DFT results

Crystal; Space group; System; Method; Result; experimental value
ZrPt2NiGe4; Pm; under uniaxial strain of +2% in the [010] direction; DFT (PBEsol); "a 5.732 Å; unit-cell parameter b 3.839 Å; c-axis lattice parameter 6.021 Å; density ρ 10.41 g cm⁻³; mean NN distance 2.480 Å; shortest Pt–X distance (X in the first shell) 2.514 Å"; -
alpha-cesium lead triiodide; -; -; DFT (r2SCAN); "a 6.348 Å; density ρ 4.679 g cm⁻³; mean NN distance 3.437 Å"; a = 6.289 Å (cubic perovskite)
Nb2P5; Pnma; +0.5% biaxial strain in the (001) plane; DFT (PBE); "a 16.91 Å; unit-cell parameter b 3.374 Å; c-axis lattice parameter 7.915 Å; density ρ 5.012 g cm⁻³; mean NN distance 2.414 Å; shortest Nb–X distance (X in the first shell) 2.514 Å"; Nb2P5 (orthorhombic high-pressure phase, quenched, Pnma): a = 16.727, b = 3.345, c = 7.909 Å (single crystal, 150 K, Pnma setting, single-crystal X-ray diffraction, on the paper's own axes)
NaLiNi2O4; Imma; -; PBE+U; "a 5.887 Å; unit-cell parameter b 6.073 Å; c-axis lattice parameter 8.383 Å"; -
lithium niobate-type TiFeO3; -; ε_biax = +1% in the (0001) plane; DFT (PBE); "a 5.166 Å; c-axis lattice parameter 13.68 Å; density ρ 4.780 g cm⁻³; mean NN distance 1.945 Å; shortest Ti–X distance (X in the first shell) 1.913 Å; longest center-to-vertex distance in the Ti coordination polyhedron 2.133 Å"; "unstrained TiFeO3 (LiNbO3-type, R3c): a = 5.124, c = 13.747 Å (hexagonal setting, synchrotron powder XRD); unstrained TiFeO3 (wangdaodeite (LiNbO3 type), R3c): density 4.9 g/cm³"
Mn2CoO3; Immm; -; DFT (PBEsol); "a 3.040 Å; unit-cell parameter b 4.287 Å; c-axis lattice parameter 8.922 Å; density ρ 6.193 g cm⁻³; mean NN distance 2.119 Å; shortest Mn–X distance (X in the first shell) 2.109 Å"; -
ScInO3; R-3; +0.5% biaxial strain in the (0001) plane; DFT (PBEsol); "a 5.484 Å; c-axis lattice parameter 15.14 Å; density ρ 5.251 g cm⁻³; mean NN distance 2.075 Å; shortest In–X distance (X in the first shell) 2.184 Å; longest center-to-vertex distance in the In coordination polyhedron 2.193 Å"; -
Mn2IrCu; Pmmm; under uniaxial strain of +1.2% in the [100] direction; DFT (PBE); "a 2.757 Å; unit-cell parameter b 3.643 Å; c-axis lattice parameter 5.258 Å; density ρ 11.50 g cm⁻³; mean NN distance 2.603 Å; shortest Mn–X distance (X in the first shell) 2.580 Å"; -
PbSrZrSnO6; P4/mmm; -; DFT (PBEsol); "a 4.112 Å; c-axis lattice parameter 16.36 Å; density ρ 7.212 g cm⁻³; mean NN distance 2.211 Å; shortest Zr–X distance (X in the first shell) 2.057 Å; longest center-to-vertex distance in the Zr coordination polyhedron 2.085 Å"; -
antifluorite disodium oxide; -; under uniaxial strain of -1.2% in the [111] direction; DFT (PBE); "a 5.584 Å; density ρ 2.365 g cm⁻³; mean NN distance 2.396 Å; shortest Na–X distance (X in the first shell) 2.396 Å; longest center-to-vertex distance in the Na coordination polyhedron 2.425 Å; mean ε_trans 0.336 %"; unstrained Na2O (fluorite, Fm-3m): a = 5.55 Å (X-ray diffraction), density 2.39 g/cm³ (X-ray)
LaTeCl; P4/nmm; -; DFT (r2SCAN); "a 4.558 Å; c-axis lattice parameter 8.310 Å; density ρ 5.810 g cm⁻³; mean NN distance 3.124 Å; shortest Cl–X distance (X in the first shell) 3.034 Å; longest center-to-vertex distance in the Cl coordination polyhedron 3.223 Å"; a = 4.517, c = 8.274 Å (X-ray diffraction)
CdMnS2; P3m1; -; DFT (PBE); "a 4.101 Å; c-axis lattice parameter 13.23 Å; density ρ 3.990 g cm⁻³; mean NN distance 2.475 Å"; -
Cd2STe; P3m1; -; DFT (PBE); "a 4.438 Å; c-axis lattice parameter 7.286 Å; density ρ 5.137 g cm⁻³; mean NN distance 2.648 Å"; -
TiNb; Cmmm; ε_biax = +3% in the (010) plane; DFT (PBE); "a 3.360 Å; unit-cell parameter b 4.466 Å; c-axis lattice parameter 4.781 Å; density ρ 6.518 g cm⁻³; mean NN distance 2.794 Å; shortest Ti–X distance (X in the first shell) 2.794 Å"; -
ScZr3Si4; Imm2; -; DFT (PBE); "a 3.801 Å; unit-cell parameter b 7.501 Å; c-axis lattice parameter 9.959 Å; density ρ 5.040 g cm⁻³; mean NN distance 2.600 Å; shortest Sc–X distance (X in the first shell) 2.743 Å"; -
TiSnS4; Imma; ε_biax = +1.5% in the (100) plane; DFT (PBE); "a 6.943 Å; unit-cell parameter b 7.547 Å; c-axis lattice parameter 10.54 Å; density ρ 3.546 g cm⁻³; mean NN distance 2.487 Å; shortest S–X distance (X in the first shell) 2.441 Å"; -